[PET-OMAD-S (machine-learned potential)] PdAuAl4 in R-3m, no. 166: bulk modulus K = 108 GPa
[B3LYP] ScInAl2N4 in R3m, no. 160, C dopant on a N site (next to 3 Al and 3 In), 1 of 16 replaced: theoretical largest gap near EF = 1.577 eV, theoretical highest occupied to lowest unoccupied eigenvalue gap = 0.000 eV, total magnetic moment per cell = 1 μB, largest on-site spin moment = 0.306 μB
[HSE06] zinc-blende BN(110) surface, 6.4 Å thick film: theoretical Eg^dir = 4.013 eV; vs experiment: BN (hexagonal (h-BN), P63/mmc): smallest direct gap 6.45 eV (film, doped, 300 K, photocurrent excitation spectroscopy)
[PBE+D3] GaTeCl in Pnnm, sheet, 1 layer: ionization energy = 6.6 eV
[PBEsol] eta-AuSn4 in Ccce: mean atomic volume = 25 A^3/atom; vs experiment: AuSn4 (Aea2): volume 24.84 Å³/atom (diffraction)
[PET-OMAD-S (machine-learned potential)] L12 TiZn3 in Pm-3m, neutral Ti-on-Zn antisite, 32-atom cell, Ti-rich: formation energy = 0.2 eV
[PBEsol] Al5N2P2As(11-20) surface in R3m, no. 160, 7.1 Å thick film: ionization energy = 5.3 eV
[PBE] InGa3Al2N6 in P3m1, neutral N interstitial, 36-atom cell: largest host-atom relaxation distance = 0.820 Å
[PBEsol+U] ZnSiN2(11-20) surface in P3m1, no. 156, 7.7 Å thick film (remark: doubtful: it includes the strain energy of another functional's geometry): surface energy = 1.4 J/m2
[LAK] Y4Ga3AlN8 in Pm, no. 6: hole effective mass mh* harmonically averaged over directions = 1.869 m₀
[PBE] AgInTe2 in R3m (remark: doubtful): mean carrier speed at the Fermi energy = 3.264 10⁵ m/s
[r²SCAN] Ru in Cmcm, no. 63: theoretical band gap Eg = 0.0 eV; vs experiment: Ru (phase not stated): band gap 0 eV (a metal, no gap)
[PBEsol] Mg2Zn4Se3Te3 in P3m1, no. 156: lattice parameter along the a axis = 4.201 Å, unit cell dimension c = 20.86 Å
[SevenNet-l3i5 (machine-learned potential)] Au in Fm-3m, (111) surface, 7.1 Å film: surface energy = 0.8 J/m2; vs experiment: Au (Fm-3m): mean surface energy 1.39 J/m² (polycrystal)
[WC] AlBSb2 in R3m, no. 160: density of states N(E) averaged over approximately EF ± 0.2 eV = 0.054 states/eV per atom
[PBEsol] L11 PtAg(11-20) surface, 5.6 Å thick film: work function φ = 4.9 eV
[LDA] PtS2 in P-3m1, no. 164, 2D form, 1L nanosheet: E_vac − E_CBM = 4.8 eV
[PBEsol] CdMnS2(11-20) surface in R3m, no. 160, 6.1 Å thick film (remark: not the ground state): E_vac − E_CBM = 4.5 eV
[PBE] m-Li2ZrO3(010) surface, 9.1 Å thick film: ionization energy = 5.5 eV
[PET-OMat-S (machine-learned potential)] HfMoCN in P3m1, no. 156: E_f = -0.7 eV per atom
[HSE06@PBE] Cs2HfS3 in P21/m, (010) surface, 7.7 Å film: ionization energy = 5.0 eV
[PBE] SrCaTiSnO6 in Pmmm, no. 47 (remark: doubtful): hole effective mass mh* harmonically averaged over directions = 1.141 m₀
[PBE+D4] wurtzite ZnSe, neutral vacant Se site, supercell size: 36 atoms, chemical potential limit: Se-rich (remark: doubtful: it includes the strain energy of another functional's geometry): formation energy = 3.8 eV
[PBE+D2] MoGeSi(110) surface in I4mm, no. 107, 6.9 Å thick film: work function φ = 4.2 eV